* MgCdZn2O4 [P-42m]: r2SCAN+D4 theoretical energy gap 1.30 eV
* Ba2Zn2BiSbF2 [P4mm]: PBEsol volume 23.7 Å^3/atom
* platinum disulfide [P63mc]: LDA (remark: without LO-TO splitting) highest-frequency Γ mode without LO–TO splitting 352 cm^-1 [expt.: PtS2 (P-3m1): highest zone-centre phonon = 343 cm⁻¹ (film, Raman)]
* Ba2LaTaSe6 [R-3]: vdW-DF2 volume 33.3 Å^3/atom